Computed values

Within GGA-PBEsol, CaCdAg4S4 (space group C2/m) is found to have a V/N of 19.5 Å³ per atom.
Within SOGGA, Ag2 Hf1 Pt1 (space group I4/mmm, tetragonal) is found to have a V/N of 16.6 Å³ per atom.
Within SevenNet-l3i5 (machine-learned potential), Cu3 Ge1 Sr2 (space group R$\bar{3}$m, rhombohedral) is found to have a V/N of 20.1 Å³ per atom.
Within HSE, Ge1 Si1 (space group Fmmm, orthorhombic) (at 2 GPa) is found to have a V/N of 22.0 Å³ per atom.
Within MACE-MPA-0 (machine-learned potential), Al2 V1 W3 (space group P4/mmm, tetragonal) is found to have a V/N of 14.9 Å³ per atom.
Cs2PtF4Cl2 (space group I4/mmm) (+2% uniaxial strain along [001]) was studied in GGA-PBEsol, where its V/N equals 23.1 Å³ per atom.
Within PET-OMAD-S (machine-learned potential), wurtzite gallium monoarsenide (space group P6$_{3}$mc, hexagonal) ((11$\bar{2}$0) biaxial strain, ε = -1.5%) is found to have a V/N of 22.3 Å³ per atom. In the lab, unstrained GaAs (F-43m) shows a volume of 22.59 Å³/atom (diffraction).
Within r2SCAN+SOC, Cu1 Nb1 Ni6 (space group Cmmm, orthorhombic) ((001) biaxial strain, ε = -2%) is found to have a V/N of 11.2 Å³ per atom.